Simulation summary

With r²SCAN+rVV10, we obtain for HfTiMnIr [P4mm] a theoretical band gap of 0.00 eV. Calculations on FeC2N2S2 [P-1] with GW (G₀W₀@r²SCAN) yield a theoretical band gap of 1.19 eV. When FeC2N2S2 (C2/m) is measured, the band gap is 3.2 eV (powder, diffuse reflectance).